Simulation summary

Compound  Symmetry  Case  Method  Remark  Result  measured
Au  -  (001) film, about 10 Å thick, with Cu for the outermost Au  DFT-LDA  -  work function 4.3 eV  -
Na4SbVAs4  I222, #23  (010) facet, 10.5-Å-thick slab  DFT (PBE)  -  mean distance to the nearest neighbour 2.642 Å; distance between the film's outermost nuclei 10.18 Å; shortest distance between two atoms 2.309 Å  -
B$_{6}$As (boron subarsenide)  R-3m  (10-11) surface, 9.7 Å film  hybrid DFT (HSE06)  doubtful: the step to a band edge, which was taken from another method's bands, may not hold here  calculated smallest direct gap 0.852 eV  B6As (R-3m): smallest direct gap 3.46 eV (film, room-temperature spectroscopic ellipsometry)
(001) ε-FeSi-type nickel monosilicide surface  -  4.5 Å film  optB86b-vdW  -  work function 4.9 eV  NiSi (Pnma): work function 4.82 eV
TaMoCN  P3m1  substitutional Ti impurity at the Ta site (next to 6 C), 1 in 8  DFT (PBE)  -  lattice constant a 2.947 Å; lattice constant c 11.43 Å; mean distance from the doped site to its 6 nearest neighbours 2.244 Å; change in volume per atom -0.553 %  -
Si3As3N  P63/m  -  DFT (PBEsol)  -  lowest optical phonon at the zone centre (negative if imaginary) 48.44 cm⁻¹  -
(100) VWN$_{2}$ surface  Imm2  5.7 Å film  MACE-MPA-0 (machine-learned potential)  -  surface energy 1.9 J/m²  -
Ti$_{4}$Nb$_{2}$C$_{3}$N$_{3}$  Pm  -  DFT (PBE)  -  density of states within about 0.4 eV of the Fermi level 0.335 states/eV per atom  -
AuCuAl2  P21/m  -  DFT (PBEsol)  -  lattice constant a 6.202 Å; lattice constant b 3.145 Å; lattice constant c 6.316 Å; density 8.500 g/cm³; mean distance to the nearest neighbour 2.501 Å; β of the conventional cell 94.20 °  -
ordered Ta$_{0.5}$Nb$_{0.5}$As$_{0.5}$P$_{0.5}$  Imm2  -  PET-OMAD-S (machine-learned potential)  -  bulk modulus 180 GPa  -
AlBAs$_{2}$  P-4m2  neutral B monovacancy, 32-atom cell  HSEsol  -  calculated widest gap near the Fermi level 0.984 eV; calculated gap between filled and empty levels 0.000 eV  -
ordered In$_{0.5}$Ga$_{0.5}$S  R3m  substitutional Ge impurity at the Ga site, 1 in 7  PBE+D3  doubtful: it includes the strain energy of another functional's geometry  substitution energy 1.6 eV  -
Mg2GeSiN4  Pc  neutral H interstitial, 32-atom cell  DFT (PBEsol)  -  largest shift of a host atom 0.068 Å  -
GaAlNP  P3m1  -  PET-MAD-S 1.6 (machine-learned potential)  -  elastic constant C44 56.03 GPa; Poisson's ratio (Hill average) 0.271; Vickers hardness (empirical estimate) 9.635 GPa; longitudinal speed of sound in a polycrystal 7.250 km/s; transverse speed of sound in a polycrystal 4.066 km/s; elastic Debye temperature 543.4 K  -
GaAlAsBi  R3m  (11-20) surface, 10.8 Å film  DFT-LDA  -  ionization potential 4.7 eV  -
(010) GeSi$_{2}$N$_{4}$ surface  P2$_{1}$/m  7.4 Å film  PBEsol+D3  -  ionization potential 5.8 eV  -